Calculated properties

compound & space group & system & experiment & theory & result \\
\hline
wurtzite AlN & - & under uniaxial strain of +1% in the [11$\bar{2}$0] direction & unstrained AlN (P63mc): volume = 10.43 Å³/atom (diffraction) & PET-OMAD-S (machine-learned potential) & average volume per atom 10.5 Å^3/atom \\
CsCl-type RuSc & - & - & volume = 16.43 Å³/atom (diffraction) & PET-OMAD-S (machine-learned potential) & average volume per atom 15.8 Å^3/atom \\
MgZn3 & P63/mmc & - & - & r2SCAN & average volume per atom 15.5 Å^3/atom \\
D03 Ta3W & Fm-3m & - & - & LDA & calculated band-gap energy 0.00 eV \\